wurtzite ZnSe, under biaxial strain of -1% in the (11-20) plane
functional: LDA
mean atomic volume: 22.0 Å³ per atom
experiment: unstrained ZnSe (P63mc): volume = 22.39 Å³/atom (diffraction)

tetragonal CaCu2SiS4 in I-42m, no. 121, ε = +1.6% along [100], all other strain components zero
functional: LDA
remark: without LO-TO splitting
highest phonon wavenumber at q = 0 (without LO–TO splitting): 514 cm^-1

MgZnSe2 in P3m1, -1% uniaxial strain along [0001]
functional: HSE06
calculated smallest direct gap: 2.776 eV

orthorhombic RuRh2Zn in Cmmm, no. 65
functional: r2SCAN
polycrystalline shear wave velocity: 2.955 km/s
ΘD (elastic): 412.9 K

trigonal WHfMoO6 in P312, no. 149
functional: r2SCAN
mean density of states in a window of roughly ±0.2 eV centred on EF: 0.400 states/eV per atom
spin polarization near the Fermi level: -99.96 %
largest atomic spin magnetic moment: 1.556 μ_B

CuPtF6 in R-3, -1% uniaxial strain along [0001]
functional: PBEsol
remark: without LO-TO splitting
highest phonon wavenumber at q = 0 (without LO–TO splitting): 559 cm^-1

monoclinic Y2ScIn3Se6 in C2/m, no. 12
functional: r2SCAN+SOC
energy relative to the composition-weighted average of ScInSe2 and YInSe2 in their R-3m forms: 5.316 meV per atom

orthorhombic BaCd2F6 in Immm, no. 71
functional: PBEsol
average electron effective mass: 0.46 m_0

cubic CoNi3Si8 in Pm-3m, no. 221
functional: r2SCAN
mean atomic volume: 12.8 Å³ per atom

monoclinic GeZr2O6 in Cm, no. 8
functional: r2SCAN+D3(BJ)-ATM
calculated Eg: 3.21 eV

ScHfZnSn in P4mm
functional: PBEsol
formation enthalpy: -0.33 eV per atom

Ag2CdGeTe3Se in Cm
functional: PBEsol
formation enthalpy: -0.14 eV per atom

Ge3Si5 in R3m, +0.8% uniaxial strain along [0001]
functional: HSE12s
calculated smallest direct gap: 1.556 eV
E_strain: 0.771 meV per atom
uniaxial stress σ (positive in tension): 1.469 GPa

tetragonal B2NP in P-4m2, no. 115
functional: r2SCAN+D4
calculated Eg: 0.69 eV

dhcp Cu
functional: PET-OMAD-S (machine-learned potential)
remark: without LO-TO splitting
highest phonon wavenumber at q = 0 (without LO–TO splitting): 256 cm^-1

rock-salt ZrN in Fm-3m
functional: HSE06
mean atomic volume: 11.9 Å³ per atom
experiment: volume = 11.99 Å³/atom (diffraction)

hexagonal Pt2Si3 in P63/mmc, no. 194
functional: r2SCAN
mean density of states in a window of roughly ±0.2 eV centred on EF: 0.252 states/eV per atom

trigonal CsK2I3 in P-3m1, no. 164
functional: HSE06
calculated Eg: 4.95 eV

orthorhombic Zn4SSeTe2 in Amm2, no. 38
functional: r2SCAN
average electron effective mass: 0.15 m_0

h-BN
functional: GFN1-xTB (tight binding)
mean atomic volume: 9.3 Å³ per atom
experiment: volume = 9.04 Å³/atom (diffraction)

tetragonal RhPd5 in P4/mmm, no. 123, under biaxial strain of -3% in the (100) plane
functional: TM
mean density of states in a window of roughly ±0.2 eV centred on EF: 1.816 states/eV per atom
E_strain: 25.17 meV per atom
⟨σ∥⟩ (tension positive): -8.927 GPa

tetragonal NaInSiO4 in I-4, no. 82
functional: SevenNet-l3i5+D3(BJ) (machine-learned potential)
mean atomic volume: 15.2 Å³ per atom

HfScTa4 in F-43m
functional: r2SCAN+rVV10+SOC
calculated Eg: 0.00 eV

MgSb2O6 in C2/m
functional: HISS+SOC
calculated smallest direct gap: 4.616 eV
orientationally averaged effective hole mass (harmonic average): 3.724 m_0
experiment: MgSb2O6 (P42/mnm): optical gap = 4.3 eV (powder, optical)

SrPdTe in P-6m2
functional: rev-vdW-DF2
formation enthalpy: -1.07 eV per atom

hexagonal La2Pd2GeAs in P-6m2, no. 187, at p = 2 GPa
functional: BEEF-vdW
mean density of states in a window of roughly ±0.2 eV centred on EF: 0.624 states/eV per atom

MgAg2GeS4 in I-4
functional: HSE06
calculated Eg: 2.46 eV

Ga2Al3Sb3As2 in Imm2
functional: r2SCAN
orientationally averaged effective hole mass (harmonic average): 0.265 m_0

tetragonal BaSr2CaO4 in P4/mmm, no. 123
functional: SevenNet-0 (machine-learned potential)
formation enthalpy: -2.66 eV per atom

MgSe in R3m
functional: PET-OMAD-S (machine-learned potential)
bulk modulus B: 46 GPa
experiment: MgSe (Fm-3m): bulk modulus = 62.8 GPa (powder, energy-dispersive X-ray diffraction under pressure)

hexagonal SrGa2P2 in P63/mmc, no. 194
functional: r2SCAN
bulk modulus B: 68 GPa

Ba2CuNiO4 in C2/m, -3% biaxial strain in the (001) plane
functional: PBEsol
remark: without LO-TO splitting
highest phonon wavenumber at q = 0 (without LO–TO splitting): 579 cm^-1